{"formula": "InBiTe2", "sg": "#160", "xc": "r2SCAN meta-GGA", "lattice constant a [Å]": 4.458, "lattice constant c [Å]": 24.76, "density [g/cm³]": 6.768, "mean distance to the nearest neighbour [Å]": 3.166}
{"formula": "LiLu2RuO6", "sg": "P21/c", "case": "-0.8% uniaxial strain along [010]", "xc": "HSE06 hybrid DFT", "lattice constant a [Å]": 5.203, "lattice constant b [Å]": 5.525, "lattice constant c [Å]": 9.107, "density [g/cm³]": 8.404, "mean distance to the nearest neighbour [Å]": 1.997, "shortest distance from Lu to its first shell of neighbours [Å]": 2.183}
{"formula": "CsNaMg2P2", "sg": "P4mm", "xc": "r2SCAN meta-GGA", "lattice constant a [Å]": 4.370, "lattice constant c [Å]": 8.545, "density [g/cm³]": 2.711, "mean distance to the nearest neighbour [Å]": 2.857}
{"formula": "Cu3PS4", "sg": "Pmn21", "case": "-1% biaxial strain in the (010) plane", "xc": "r2SCAN meta-GGA", "lattice constant a [Å]": 7.149, "lattice constant b [Å]": 6.346, "lattice constant c [Å]": 5.978, "density [g/cm³]": 4.284, "mean distance to the nearest neighbour [Å]": 2.148, "shortest distance from S to its first shell of neighbours [Å]": 2.075, "measured": "Cu3PS4 (Pmn21): a = 7.289, b = 6.334, c = 6.083 Å (single crystal, 296 K, single-crystal XRD, on the paper's own axes)"}
{"formula": "BaSi2 (barium disilicide)", "sg": "#191", "xc": "r2SCAN meta-GGA", "lattice constant a [Å]": 4.118, "lattice constant c [Å]": 5.116, "density [g/cm³]": 4.277, "mean distance to the nearest neighbour [Å]": 2.749, "shortest distance from Ba to its first shell of neighbours [Å]": 3.492, "longest distance from Ba to its first shell of neighbours [Å]": 3.492, "measured": "a = 4.39, c = 4.83 Å (diffraction); BaSi2 (orthorhombic BaSi2 type, Pnma): density 3.68 g/cm³"}
{"formula": "Mn2B2Si", "sg": "#65", "xc": "r2SCAN meta-GGA", "lattice constant a [Å]": 2.894, "lattice constant b [Å]": 10.64, "lattice constant c [Å]": 2.711, "density [g/cm³]": 6.348, "mean distance to the nearest neighbour [Å]": 1.980, "shortest distance from Si to its first shell of neighbours [Å]": 2.193}
{"formula": "normal spinel magnesium orthostannate", "xc": "r2SCAN meta-GGA", "lattice constant a [Å]": 8.567, "density [g/cm³]": 4.888, "mean distance to the nearest neighbour [Å]": 2.002, "shortest distance from Sn to another atom [Å]": 1.972, "measured": "a = 8.6 Å (H1_1 (spinel type), diffraction), density 4.74 g/cm³"}
{"formula": "Cu2CdGeS2Se2", "sg": "#5", "xc": "r2SCAN meta-GGA", "lattice constant a [Å]": 12.09, "lattice constant b [Å]": 5.627, "lattice constant c [Å]": 5.640, "density [g/cm³]": 5.190, "mean distance to the nearest neighbour [Å]": 2.336, "β of the conventional cell [°]": 117.0}
{"formula": "ZrO2 (zirconia)", "sg": "#137", "case": "at 5 GPa", "xc": "r2SCAN meta-GGA", "lattice constant a [Å]": 3.580, "lattice constant c [Å]": 5.161, "density [g/cm³]": 6.187, "mean distance to the nearest neighbour [Å]": 2.076, "shortest distance from O to its first shell of neighbours [Å]": 2.076, "longest distance from O to its first shell of neighbours [Å]": 2.076, "measured": "ZrO2 (tetragonal, P42/nmc) at ambient pressure: a = 5.11 Å (face-centred fluorite-type cell), density 6.1 g/cm³ (high-temperature form)"}
{"formula": "Sc6Ga2N", "sg": "#225", "xc": "r2SCAN meta-GGA", "lattice constant a [Å]": 8.775, "density [g/cm³]": 4.160, "mean distance to the nearest neighbour [Å]": 2.369, "shortest distance from Ga to its first shell of neighbours [Å]": 3.103, "longest distance from Ga to its first shell of neighbours [Å]": 3.103}
{"formula": "ZnTeO4", "sg": "P2/c", "case": "+2.4% biaxial strain in the (010) plane", "xc": "HSE06 hybrid DFT", "lattice constant a [Å]": 4.834, "lattice constant b [Å]": 5.557, "lattice constant c [Å]": 5.158, "density [g/cm³]": 6.180, "mean distance to the nearest neighbour [Å]": 1.927, "shortest distance from O to its first shell of neighbours [Å]": 1.852}
{"formula": "Ba2CaF6", "sg": "#71", "xc": "r2SCAN meta-GGA", "lattice constant a [Å]": 4.217, "lattice constant b [Å]": 5.993, "lattice constant c [Å]": 12.50, "density [g/cm³]": 4.508, "mean distance to the nearest neighbour [Å]": 2.462, "mean distance from Ba to its 8 nearest neighbours [Å]": 2.652}